Calculated properties

Lu4Te3O4 [C2/m] by LDA (remark: doubtful: it includes the strain energy of another functional's geometry) => formation energy -2.70 eV per atom
ZnRh2Hf [P4/mmm], neutral missing hafnium atom, 32-atom cell, chemical potentials of the pure elements by HSE06 (remark: doubtful: it includes the strain energy of another functional's geometry) => formation energy 4.24 eV
platinum dibismuthide (PtBi2) [Pnnm], (001) surface, 10.4 Å thin film by r2SCAN => surface energy 0.83 J/m²
NiRu2Ba3O9 [P-3m1], substitutional iridium on the ruthenium site, 1 out of 4 by mBEEF (remark: not the ground state; doubtful) => density of states within about 0.4 eV of the Fermi level 0.237 states/eV per atom, spin polarisation near the Fermi level 14.52 %, net spin moment of the cell 10.64 μB, largest spin moment on one atom 1.920 μB
Co6ScGe6 [P6/mmm], (10-11) surface, 11.3 Å thin film by PBEsol => work function 4.90 eV
Co2GdSi2 [I4/mmm] by r2SCAN => density of states within about 0.4 eV of the Fermi level 0.474 states/eV per atom, largest spin moment on one atom 6.860 μB
Ti3SiO8 [P2/m], Al substituting for Si, 1 in 4 by PET-OMat-S (machine-learned potential) => substitution energy -0.06 eV
RbLaTl2Br6 [R3], Se substituting for Br (2-fold site), 8.33% Se by r2SCAN => net spin moment of the cell 1 μB, largest spin moment on one atom 0.430 μB
Sn2SrTe3 [Immm], (010) surface, 9.6 Å thin film by r2SCAN+SOC (remark: doubtful: it includes the strain energy of another functional's geometry) => surface energy 0.28 J/m²
InAg3Au [R3m], substitutional magnesium on the indium site, 1 out of 7 by PBEsol => density of states within about 0.4 eV of the Fermi level 0.308 states/eV per atom
AuLa2LiO2Se2 [P-4m2], substitutional magnesium on the lithium site, 1 out of 4 by PET-OMat-S (machine-learned potential) => substitution energy 0.55 eV
In2BaTe4 [I422], (100) surface, 16.9 Å thin film by r2SCAN => electron affinity 4.21 eV
Ga4IrCo3 [Pmmm] by PBEsol => net magnetic moment 0.05 μB per atom
Rh5NbZr6 [Immm] by PBEsol => bulk modulus 174 GPa
h-boron nitride [P63/mmc], substitutional gallium on the boron site, with 12.5% gallium by HSE06 => calculated widest gap near the Fermi level 3.598 eV, calculated gap between filled and empty levels 3.598 eV [measured: undoped BN (hexagonal layered, P63/mmc): band gap = 6.08 eV (two-photon excitation spectroscopy)]
Zn2CaRb2Se4 [C2/m] by SevenNet-0 (machine-learned potential) => volume 29.1 Å³ per atom